Calculated properties

HfO2 (P42/nmc), (100) surface, 5.4 Å film / HSE06@PBE / EA: 1.8 eV; vs experiment: HfO2 (phase not stated): electron affinity = 2.7 eV
α-GeSe, nanosheet, 2 layers / LDA / EA: 3.8 eV; vs experiment: GeSe (Pnma): electron affinity = 4.27 eV (ionisation energy less the band gap)
anatase-type SnO$_2$ (I4$_1$/amd), (100) facet, 8.0 Å film / HSE06@PBE / EA: 5.0 eV; vs experiment: SnO2 (P42/mnm): electron affinity = 4.8 eV
3R-WS$_2$ (R3m), nanosheet, 3 layers / LDA+SOC (remark: doubtful) / EA: 4.3 eV
Bi$_4$S$_3$Te$_3$ (Cm), nanosheet, 1 layer / r2SCAN+rVV10 (remark: doubtful) / EA: 4.3 eV
YLuCl6, Te substituting for Cl in a sheet, 1 in 24 / r²SCAN / EA: 5.6 eV
GeBi2S2Te2, Se substituting for S (6-fold site) in a sheet, 1 in 8 / GGA-PBEsol (remark: doubtful) / EA: 5.2 eV
rutile GeO$_2$, (001) facet, 5.8 Å film / PBE0@PBE / EA: 5.0 eV
GeSb$_2$STe$_3$ (R3m), nanosheet, 1 layer / HSE (remark: doubtful) / EA: 4.5 eV
Zn4S3Se (Cm), (010) surface, 9.8 Å film / GGA-PBE / EA: 3.8 eV
Ti$_2$LaKO$_6$ (I$\bar{4}$2m), (100) facet, 5.5 Å film / GGA-PBE / EA: 2.0 eV
Li$_2$BaGeS$_4$ (I$\bar{4}$2m), (100) facet, 6.7 Å film / r2SCAN+D3(BJ) / EA: 3.2 eV